{"formula": "CoPt4Ni2Cu", "sg": "P4mm", "xc": "DFT (r2SCAN)", "bulk modulus [GPa]": 226}
{"formula": "TaNbS5", "sg": "Pm", "xc": "LAK", "density of states within about 0.2 eV of the Fermi level [states/eV per atom]": 0.507}
{"formula": "Al5GaN5As", "sg": "P1, no. 1", "case": "under biaxial strain of +2.4% in the (001) plane, other dimensions fixed", "xc": "DFT-PBEsol", "calculated smallest direct gap [eV]": 0.736}
{"formula": "Mg3TeSe2", "sg": "Immm, no. 71", "case": "(010)-plane biaxial strain: -2%", "xc": "WC", "hole mass (harmonic mean over directions) [m_e]": 0.425, "energy relative to the unstrained cell [meV/atom]": 8.243, "mean in-plane stress, positive in tension [GPa]": -3.086}
{"formula": "L12 Pt3Al", "case": "(111)-plane biaxial strain: +2%", "xc": "LAK", "volume [Å³ per atom]": 15.5}
{"formula": "MgPtGa", "sg": "I4mm, no. 107", "xc": "revTPSS", "volume [Å³ per atom]": 15.6}
{"formula": "La3In3Se2S4", "sg": "P1, no. 1", "xc": "SOGGA", "energy of formation [eV per atom]": -1.30}
{"formula": "Pd2Ni3In2", "sg": "C2/m, no. 12", "case": "sheared by +3% between the [100] and [010] axes", "xc": "CHGNet 0.3.0 (machine-learned potential)", "energy relative to the unstrained cell [meV/atom]": 1.580, "shear stress [GPa]": 1.090}
{"formula": "Co5Pd", "sg": "P-3m1, no. 164", "xc": "EAM (force field)", "remark": "without LO-TO splitting", "top optical phonon [cm⁻¹]": 306}
{"formula": "NbPt2Se4Te2", "sg": "Cm, no. 8", "case": "[010] axis strained uniaxially by +0.5%", "xc": "rev-vdW-DF2", "volume [Å³ per atom]": 23.3}
{"formula": "HfTiAl", "sg": "P6_3/mmc, no. 194", "xc": "DFT-PBEsol", "energy of formation [eV per atom]": -0.24}
{"formula": "Cs2HfClBr5", "sg": "I4mm, no. 107", "xc": "DFT (LDA)", "remark": "doubtful", "hole mass (harmonic mean over directions) [m_e]": 1.281}
{"formula": "MnCoZn2", "sg": "I4/mmm, no. 139", "case": "under an applied pressure of 3 GPa", "xc": "PET-OMat-S (machine-learned potential)", "volume [Å³ per atom]": 12.6}
{"formula": "Sc2Ag", "sg": "I4/mmm, no. 139", "case": "cell parameters taken from Ti2Ag", "xc": "DFT-PBEsol", "density of states within about 0.2 eV of the Fermi level [states/eV per atom]": 1.426, "mean Fermi velocity [10⁵ m/s]": 2.796}
{"formula": "PbVO3", "sg": "P2_1/m, no. 11", "case": "FM", "xc": "DFT (r2SCAN)", "lattice constant a [Å]": 6.233, "lattice constant b [Å]": 3.811, "lattice constant c [Å]": 6.519, "density [g/cm³]": 6.856, "mean distance to the nearest neighbour [Å]": 1.881, "β of the conventional cell [°]": 106.7}
{"formula": "ordered LaAs0.8Sb0.2", "sg": "I4/mmm, no. 139", "case": "(001)-plane biaxial strain: -0.75%", "xc": "PET-OMat-S (machine-learned potential)", "energy relative to the unstrained cell [meV/atom]": 1.731, "mean in-plane stress, positive in tension [GPa]": -1.211}
{"formula": "C4H8N2S3", "sg": "P2_1, no. 4", "case": "under an applied pressure of 3 GPa", "xc": "rVV10", "volume [Å³ per atom]": 9.8}
{"formula": "carbon dioxide (CO2)", "sg": "Pa-3, no. 205", "case": "under an applied pressure of 3 GPa", "xc": "evGW0@PBEsol", "calculated smallest direct gap [eV]": 11.06}
{"formula": "Ti5In4Ge", "sg": "P4/mmm, no. 123", "xc": "OFR2", "calculated band gap [eV]": 0.00}
{"formula": "CuFeCl3I", "sg": "P1, no. 1", "xc": "hybrid DFT (HSE06)", "remark": "not the ground state", "largest spin moment on one atom [μB]": 3.936}
{"formula": "Sr2AuIn", "sg": "Amm2, no. 38", "xc": "MACE-MPA-0 (machine-learned potential)", "volume [Å³ per atom]": 33.1}
{"formula": "Hf4FeIr3", "sg": "I4/mmm", "xc": "DFT (r2SCAN)", "remark": "doubtful; without LO-TO splitting", "top optical phonon [cm⁻¹]": 190}
{"formula": "Hf2Mn3Ru", "sg": "R-3m", "xc": "DFT (LDA)", "density of states within about 0.2 eV of the Fermi level [states/eV per atom]": 1.406, "spin polarisation near the Fermi level [%]": 1.40, "largest spin moment on one atom [μB]": 0.106}
{"formula": "Cr3Si-type V3Pt", "case": "under an applied pressure of 4.5 GPa", "xc": "MEAM (force field)", "volume [Å³ per atom]": 13.7, "experiment": "V3Pt (Pm-3n) at ambient pressure: volume = 13.89 Å³/atom (diffraction)"}
{"formula": "MgTi4Co5", "sg": "P4/mmm, no. 123", "xc": "DFT-PBEsol", "remark": "doubtful", "net moment [μB per atom]": 0.00}
{"formula": "COTe", "sg": "R3m, no. 160", "case": "[11-20] axis strained uniaxially by +2%", "xc": "HSE06+D3", "calculated smallest direct gap [eV]": 4.154, "energy relative to the unstrained cell [meV/atom]": 0.062, "uniaxial stress, positive in tension [GPa]": 0.097}
{"formula": "Ni7AuAl4", "sg": "Pm, no. 6", "xc": "MACE-MPA-0 (machine-learned potential)", "energy of formation [eV per atom]": -0.47}
{"formula": "Sn3S3Se2Te", "sg": "P3m1, no. 156", "case": "(0001)-plane biaxial strain: -1.6%", "xc": "DFT (LDA)", "remark": "doubtful: the average over energy may be far from the value at the Fermi level itself, and can even change the other way", "density of states within about 0.2 eV of the Fermi level [states/eV per atom]": 0.168}
{"formula": "Ba2AgIn4Al3", "sg": "P-4m2, no. 115", "xc": "DFT (r2SCAN)", "volume [Å³ per atom]": 26.7}
{"formula": "stannous oxalate (SnC2O4)", "sg": "C2/c, no. 15", "xc": "HSE06+BSE", "binding energy of the lowest direct exciton [eV]": 1.545, "energy of the lowest bright exciton [eV]": 2.899}
{"formula": "Hf4Co", "sg": "Ibam, no. 72", "xc": "rMS-RPBEl", "density of states within about 0.2 eV of the Fermi level [states/eV per atom]": 1.089}
{"formula": "AuAlS2", "sg": "R3m, no. 160", "xc": "DFT-PBEsol", "remark": "doubtful", "mean electronic relative permittivity": 10.52, "long-wavelength refractive index (mean over directions)": 3.243}